According to HSEsol, Ta2W6NbCr (#38) has a theoretical Eg of 0.00 eV.
Experiment gives LaH2 (Fm-3m) a band gap of 0 eV (metallic, no gap). According to r2SCAN meta-GGA, fluorite-type lanthanum dihydride has a theoretical Eg of 0.00 eV.
According to DFT (PBEsol), WNbRu4Co2 (#25) has a volume per atom of 13.2 Å3/atom.
According to DFT (PBEsol), CoAl2TeO8 (#65) has a formation energy of -1.91 eV per atom.
At the PET-OMat-S (machine-learned potential) level, ReNiSn (#216) shows a formation energy of 0.52 eV per atom.
At the DFT-LDA level, La3Al15Ge5O37 (Cc) (remark: doubtful: it includes the strain energy of another functional's geometry) shows a formation energy of -3.06 eV per atom.
At the r2SCAN meta-GGA level, Au3TeF8 (#21) shows a theoretical Eg of 0.00 eV.
According to DFT (PBEsol), RuNi5Cu4 (P4/mmm) has an electronic DOS in a window of about ±0.2 eV centered on the Fermi energy of 1.363 states/eV per atom.
According to r2SCAN meta-GGA, HfGeSi4N8 (#6) has a density of 4.815 g/cm3, an avg. NN distance rNN of 1.759 Å, a unit cell dimension a of 7.886 Å, a b-axis lattice constant of 3.010 Å, a unit-cell parameter c of 7.932 Å and an angle between the a and c axes of the conventional cell of 119.4 deg.
According to LDA (VWN), FeNiSe (#164) has an electronic DOS in a window of about ±0.2 eV centered on the Fermi energy of 0.786 states/eV per atom, a spin polarization near the Fermi level of -15.61 % and a maximum site-projected spin moment of 2.387 Bohr magnetons.
According to DFT (PBEsol), HfTi2W2N5 (#160) has a formation energy of -1.16 eV per atom.
According to vdW-DF-C09, CsTaI6 (C2/m) has a hole effective mass mh* harmonically averaged over directions of 0.332 m_0.
At the BEEF-vdW level, Ir2O2BrCl3 (#5) shows an electronic DOS in a window of about ±0.2 eV centered on the Fermi energy of 0.641 states/eV per atom.
According to PBEsol+DMFT, LiZrRhSi (F-43m) has a theoretical Eg of 1.62 eV.
At the PET-MAD-S 1.6 (machine-learned potential) level, Cs3RbBr4 (Im-3m) shows a polycrystalline longitudinal sound velocity of 2.514 km s⁻¹, an isotropic aggregate VS of 1.514 km s⁻¹ and a Debye temperature ΘD from the average sound velocity of 146.5 K.
At the DFT-LDA level, Ba2SnTe3 (C2/c) (at 4.5 GPa) (remark: doubtful) shows a hole effective mass mh* harmonically averaged over directions of 0.416 m_0.
At the vdW-DF level, Ba2Ag4Sn2SeS5Te2 (#1) shows an electron effective mass m* of 0.32 m_0.
According to WC, TiFePtNi (#99) (remark: doubtful: it includes the strain energy of another functional's geometry) has a formation energy of -0.41 eV per atom.
At the HSE06 hybrid DFT level, Mg6SnAl (P4/mmm) shows an electronic DOS in a window of about ±0.2 eV centered on the Fermi energy of 0.345 states/eV per atom.
According to DFT (PBEsol), La2Co4GeSb3 (#115) has a volume per atom of 18.5 Å3/atom.
According to HSEsol, lutetium fluoride (LuF3) (#176) (with the lattice vectors of NpF3) has a theoretical Eg of 8.84 eV.
At the DFT (PBEsol) level, YSc2Pb4 (#71) shows a density of 8.879 g/cm3, an avg. NN distance rNN of 3.072 Å, a unit cell dimension a of 3.930 Å, a b-axis lattice constant of 4.449 Å, a unit-cell parameter c of 21.56 Å and a mean radius of the first coordination shell around the lead site of 3.063 Å.
According to HSE06 hybrid DFT, CdGa4Sb4S (R3m) has a unit cell dimension a of 4.313 Å, a unit-cell parameter c of 52.63 Å, a density of 5.348 g/cm3, an avg. NN distance rNN of 2.579 Å, a d_min(Ga–first shell) of 2.318 Å and a distance from gallium to the furthest atom in its first coordination sphere of 2.665 Å.
At the HSE06 hybrid DFT level, LaSc2ZnN (P4/mmm) (remark: without LO-TO splitting) shows a highest-frequency Γ mode without LO–TO splitting of 415 cm⁻¹.
At the MACE-MPA-0 (machine-learned potential) level, Mn2Co3In (#164) shows a Voigt–Reuss–Hill shear modulus of 76.71 GPa, a VRH-averaged elastic modulus E of 197.4 GPa, a second-order elastic constant C11 of 284.8 GPa, a second-order elastic constant C12 of 98.59 GPa, a second-order elastic constant C13 of 81.02 GPa and a second-order elastic constant C33 of 297.2 GPa.
Measurements on C2H2N4O12 (P21/c) find a = 7.549, b = 7.3, c = 8.376 Å (single crystal, 173 K, single-crystal X-ray diffraction, on the paper's own axes). According to r2SCAN+D3(BJ), C2H2N4O12 (#14) (-2.4% equibiaxial strain in (010)) has a unit cell dimension a of 7.425 Å, a b-axis lattice constant of 7.396 Å, a unit-cell parameter c of 7.991 Å, a density of 2.094 g/cm3, an avg. NN distance rNN of 1.214 Å and a d_min(O–first shell) of 1.189 Å.
According to r2SCAN+D3(BJ)-ATM, SrPtCuGa2 (#129) (+1.5% equibiaxial strain in (001)) has a volume per atom of 19.3 Å3/atom.
According to MACE-MPA-0 (machine-learned potential), MnFe5Al4 (#123) has a formation energy of -0.25 eV per atom.
At the r2SCAN+D3(BJ) level, AgNCO (P21/m) (at 3 GPa) shows a distance from carbon to the furthest atom in its first coordination sphere of 1.196 Å and a ΔV/V0 of -8.697 %.
At the HSE06 hybrid DFT level, In4Al2P5As (#156) (-0.8% equibiaxial strain in (0001)) shows a theoretical Eg of 1.57 eV.
At the HSE12s level, KBa2O6I (R-3) (+1.6% uniaxial strain along [11-20], other dimensions held) shows a theoretical Eg of 5.11 eV.
According to HSE06+D3(BJ), MgAl2GeO6 (#164) has a strong-absorption onset (α = 10 μm⁻¹) of 6.307 eV, a R(589 nm) of 7.076 %, a refractive index at a wavelength of 589 nm of 1.725, an imaginary part of the refractive index at 589 nm of 0.016, a refractive index at a wavelength of 193 nm of 1.981 and an imaginary part of the refractive index at 193 nm of 0.204.